Benchmark for perovskite-type SmRh3B

Volume. Calculations give 14.6 Å³/atom with PBEsol, 15.12 Å³/atom with PET-OMat-S (machine-learned potential), 15.28 Å³/atom with SevenNet-l3i5 (machine-learned potential), 14.86 Å³/atom with r2SCAN and 14.71 Å³/atom with PBEsol+U. Measurements give 14.76 Å³/atom (diffraction).

Lattice constant a. Calculations give 4.179 Å with PBEsol. Experiment gives 4.195 Å (diffraction).